First-principles data

PBEsol run on Ti2V3Pd [R-3m], keeping the Ti2V3Ni lattice finished: mean density of states in a window of roughly ±0.2 eV centred on EF = 0.843 states/eV per atom
WC run on ScFeGa5 [P4/mmm] finished: mean density of states in a window of roughly ±0.2 eV centred on EF = 0.446 states/eV per atom
optB86b-vdW run on InCu2Sn4 [R-3m] finished: mean density of states in a window of roughly ±0.2 eV centred on EF = 0.393 states/eV per atom
PBEsol run on LaPt2PdSi2 [P-3m1] finished: mean density of states in a window of roughly ±0.2 eV centred on EF = 0.423 states/eV per atom, VRH shear modulus G = 51.40 GPa, aggregate Young's modulus Y (VRH) = 138.4 GPa, C11 = 258.1 GPa, C12 = 141.3 GPa, C13 = 102.2 GPa
HSE06 run on GaAl3N3As [P3m1], keeping the GaAl3N3Sb lattice finished: mean density of states in a window of roughly ±0.2 eV centred on EF = 0.088 states/eV per atom
HSE06 run on SrAuSb [P-6m2] finished: mean density of states in a window of roughly ±0.2 eV centred on EF = 0.108 states/eV per atom
PBEsol+SOC run on delta-AuSn [P63/mmc], +2.4% biaxial strain in the (0001) plane finished: mean density of states in a window of roughly ±0.2 eV centred on EF = 0.350 states/eV per atom, average vF = 10.85 10⁵ m/s
r2SCAN-L run on Sc2GeC [R3m] finished: mean density of states in a window of roughly ±0.2 eV centred on EF = 0.244 states/eV per atom, average vF = 6.571 10⁵ m/s
r2SCAN run on La4N3 [I4/mmm] finished: mean density of states in a window of roughly ±0.2 eV centred on EF = 0.381 states/eV per atom
r2SCAN run on Ba2TaSnO6 [P4/mmm], -1.5% uniaxial strain along [110] finished: mean density of states in a window of roughly ±0.2 eV centred on EF = 0.107 states/eV per atom, E_strained − E_unstrained = 2.304 meV/atom, axial stress under uniaxial loading (tensile positive) = -3.385 GPa
r2SCAN run on GeSi3 [Cc], +1.5% axial strain in the [100] direction finished: mean density of states in a window of roughly ±0.2 eV centred on EF = 0.054 states/eV per atom, E_strained − E_unstrained = 2.165 meV/atom, axial stress under uniaxial loading (tensile positive) = 2.443 GPa
BEEF-vdW run on VSn2S5Se [P3m1] (remark: doubtful: it relaxed to a cell whose proportions differ from the given one's by over 8%) finished: mean density of states in a window of roughly ±0.2 eV centred on EF = 0.274 states/eV per atom, spin polarization near EF = 91.90 %, maximum site-projected spin moment = 1.283 μB
LDA run on A15 Cr3Ge finished: mean density of states in a window of roughly ±0.2 eV centred on EF = 0.706 states/eV per atom
r2SCAN run on MgCu4Al [F-43m] finished: mean density of states in a window of roughly ±0.2 eV centred on EF = 0.448 states/eV per atom
AM05 run on YTiAu2Ge2 [P3m1] finished: mean density of states in a window of roughly ±0.2 eV centred on EF = 0.636 states/eV per atom, maximum site-projected spin moment = 0.000 μB
PBEsol run on La4GeP [P4/mmm] finished: mean density of states in a window of roughly ±0.2 eV centred on EF = 0.814 states/eV per atom, VRH shear modulus G = 14.05 GPa, aggregate Young's modulus Y (VRH) = 39.00 GPa, C11 = 76.31 GPa, C12 = 49.00 GPa, C13 = 48.20 GPa
rVV10 run on VMoSSe3 [P3m1] finished: mean density of states in a window of roughly ±0.2 eV centred on EF = 0.179 states/eV per atom, spin polarization near EF = -55.80 %, maximum site-projected spin moment = 0.911 μB
HSE06 run on Ba2Ag [I4/mmm] finished: mean density of states in a window of roughly ±0.2 eV centred on EF = 0.916 states/eV per atom, average vF = 4.290 10⁵ m/s, VRH shear modulus G = 9.62 GPa, aggregate Young's modulus Y (VRH) = 23.64 GPa, C11 = 32.30 GPa, C12 = 5.66 GPa
mBEEF run on TaNi2P2 [P-3m1] finished: mean density of states in a window of roughly ±0.2 eV centred on EF = 0.493 states/eV per atom
HSE06 run on Y3Al4Ge2 [P-62m] finished: mean density of states in a window of roughly ±0.2 eV centred on EF = 0.354 states/eV per atom
r2SCAN run on V5Ru [Cmmm], under biaxial strain of +0.75% in the (100) plane finished: mean density of states in a window of roughly ±0.2 eV centred on EF = 0.990 states/eV per atom, E_strained − E_unstrained = 1.231 meV/atom, average in-plane stress (σxx + σyy)/2 (tensile > 0) = 1.777 GPa
vdW-DF-C09 run on rock-salt indium(III) phosphide [Fm-3m], under biaxial strain of -0.5% in the (110) plane finished: mean density of states in a window of roughly ±0.2 eV centred on EF = 0.554 states/eV per atom, average vF = 7.403 10⁵ m/s, E_strained − E_unstrained = 0.496 meV/atom, average in-plane stress (σxx + σyy)/2 (tensile > 0) = -0.784 GPa
HSE06 run on WAlO4 [Cmmm] finished: mean density of states in a window of roughly ±0.2 eV centred on EF = 0.048 states/eV per atom
r2SCAN run on ZrSi4C2Ge3 [Imm2] finished: mean density of states in a window of roughly ±0.2 eV centred on EF = 0.292 states/eV per atom
rVV10 run on Hf2NbTe2 [I4/mmm] finished: mean density of states in a window of roughly ±0.2 eV centred on EF = 0.491 states/eV per atom
HSEsol+SOC run on Zn3In [I4/mmm] finished: mean density of states in a window of roughly ±0.2 eV centred on EF = 0.275 states/eV per atom
r2SCAN run on CsKO2Cl [Cm], keeping the CsRbO2Cl lattice finished: mean density of states in a window of roughly ±0.2 eV centred on EF = 1.889 states/eV per atom
WC run on Co2B [C2/m] finished: mean density of states in a window of roughly ±0.2 eV centred on EF = 1.119 states/eV per atom, spin polarization near EF = -58.14 %, maximum site-projected spin moment = 1.056 μB; vs experimental value: Co2B (tetragonal CuAl2-type, I4/mcm): ordered moment = 0.8 μB (for Co)
HSE06 run on BaSrPtSi [R3m] finished: mean density of states in a window of roughly ±0.2 eV centred on EF = 0.631 states/eV per atom, average vF = 2.718 10⁵ m/s
r2SCAN run on ZrNi2Sn [P63/mmc] finished: mean density of states in a window of roughly ±0.2 eV centred on EF = 0.654 states/eV per atom
optB86b-vdW run on Ir2CoGa [P4/mmm] (remark: not the ground state) finished: mean density of states in a window of roughly ±0.2 eV centred on EF = 1.353 states/eV per atom, average vF = 2.272 10⁵ m/s, spin polarization near EF = -38.81 %, maximum site-projected spin moment = 1.054 μB
HISS run on LaCuTe [P4/nmm], keeping the LaAuTe lattice finished: mean density of states in a window of roughly ±0.2 eV centred on EF = 0.133 states/eV per atom